Simulation summary

EuGe3 [No. 194]
functional: PBEsol
volume: 20 Å³/atom

L10 RhV, at 3 GPa
functional: r2SCAN
volume: 13 Å³/atom
observed: RhV (P4/mmm) at ambient pressure: volume 13.58 Å³/atom (diffraction)

Al4InPSb4 [No. 82]
functional: HSE06
formation energy: -0.3 eV/atom

Mo3Pd [Pm-3n]
functional: HISS
volume: 15 Å³/atom

Hf2ZrN [No. 129]
functional: HSE12s
remark: without LO-TO splitting
highest zone-center phonon frequency: 516 cm-1

AgCNSe [No. 58], +2.4% equibiaxial strain in (010)
functional: rMGGAC
calculated band gap: 2.8 eV

PdSc2Sb3 [No. 115], -0.75% equibiaxial strain in (001)
functional: r2SCAN
density of states within about 0.2 eV of the Fermi level: 0.556 states/eV per atom
energy relative to the unstrained cell: 1.265 meV/atom
mean in-plane stress, positive in tension: -1.167 GPa

HfSc2SrO6 [No. 123]
functional: HSE06
calculated band gap: 3.0 eV